Computed values

Calculations on rocksalt WN with SevenNet-0 (machine-learned potential) yield a ΔE relative to the WZ phase of 391.4 meV/atom.
Calculations on ferroelectric LiTaO3 (-1.2% (11-20) biaxial strain) with PET-OMAD-S+D3(BJ) (machine-learned potential) yield a cell volume per atom of 10.1 Å³ per atom. In experiments on unstrained LiTaO3 (R3c), the volume is 10.57 Å³/atom (293 K, diffraction).
With DFT (PBEsol), we obtain for CoNi2Si6 (Immm, No. 71) (+2% axial strain in the [100] direction) a cell volume per atom of 12.8 Å³ per atom.
With PET-OMAD-S (machine-learned potential), we obtain for InAl2Sb3 (P3m1) a min. optical phonon freq. at Γ (imag. as negative) of 35.81 cm^-1.
Calculations on FeRhNi2 (Pmm2, No. 25) with MACE-MPA-0 (machine-learned potential) yield a cell volume per atom of 12.2 Å³ per atom.
With DFT (PBE), we obtain for YTiFe11C (Imm2, No. 44) a ΔEf of -0.10 eV/atom.
With DFT (PBE), we obtain for RhCo2 (P-3m1, No. 164) a unit-cell edge length a of 2.610 Å, a c-axis length of 6.256 Å, a crystal density of 9.933 g cm⁻³ and a mean nearest-neighbor separation of 2.511 Å.
With MACE-MPA-0 (machine-learned potential), we obtain for VNbSi2 (Pmmm, No. 47) (remark: without LO-TO splitting) a maximum zone-center phonon frequency (no LO-TO splitting) of 390 cm^-1.
Calculations on VWO5 (I4mm, No. 107) with DFT (PBEsol) yield a DOS within ~0.2 eV of EF of 0.315 states/eV per atom.
Calculations on NaLaAsI (P4/mmm) with PBE+D3 yield a cell volume per atom of 30.5 Å³ per atom.
Calculations on C2SiN4 (Pm, No. 6) with revTPSS yield a calculated smallest valence-to-conduction band gap at the same k-point of 2.612 eV.
With PET-MAD-S 1.6+D3(BJ) (machine-learned potential), we obtain for SnGeSi2O8 (Cmmm) a total-energy difference E − E(ordered Immm) of -4.652 meV/atom.
Calculations on WMoS2Se2 (P-6m2) with PBE+D3(BJ) yield a min. optical phonon freq. at Γ (imag. as negative) of 32.59 cm^-1.
Calculations on Fe2CoPt2 (I4mm, No. 107) with PET-OMat-S (machine-learned potential) yield a bulk elastic modulus of 190 GPa.
With SCAN, we obtain for Ga2TeSe (R3m) (at 8 GPa) (remark: doubtful: so small a gap may close between the k-points) a calculated electronic band gap of 0.05 eV. In the lab, GaTe0.5Se0.5 (alloy, monoclinic, C2/m) shows a band gap of 1.8 eV (nanostructure, photoluminescence).
With DFT (LDA), we obtain for SnPbZr2O6 (Pmm2, No. 25) a reciprocal of the direction-averaged inverse hole effective mass of 0.530 m_0.
Calculations on AlN (F-43m) with TPSS (remark: doubtful) yield a reciprocal of the direction-averaged inverse hole effective mass of 0.641 m_0.
Calculations on Ba2NbSnO6 (P4/mmm, No. 123) with DFT (PBEsol) yield a ΔEf of -2.63 eV/atom.
Calculations on MgCdZn2O4 (P3m1, No. 156) with DFT (PBE) (remark: doubtful: it includes the strain energy of another functional's geometry) yield a ΔEf of -1.65 eV/atom.
Calculations on HgMgS2 (P3m1, No. 156) with HSE06@PBE yield a calculated electronic band gap of 1.75 eV.
Calculations on Fe2Pt2PdNi3 (Pmm2, No. 25) (-3% axial strain in the [001] direction) with EAM (force field) yield an energy relative to the unstrained structure of 2.609 meV/atom and a stress along the uniaxial loading direction (positive for tension) of -2.094 GPa.
Calculations on MnNiTe2 (R-3m, No. 166) with DFT (PBEsol) yield a cell volume per atom of 19.7 Å³ per atom.
With DFT (PBE), we obtain for GeSnSTe (R3m, No. 160) a ΔEf of -0.23 eV/atom.
Calculations on Ga2ScB3P6 (P3m1) with DFT (PBEsol) yield a calculated electronic band gap of 0.00 eV.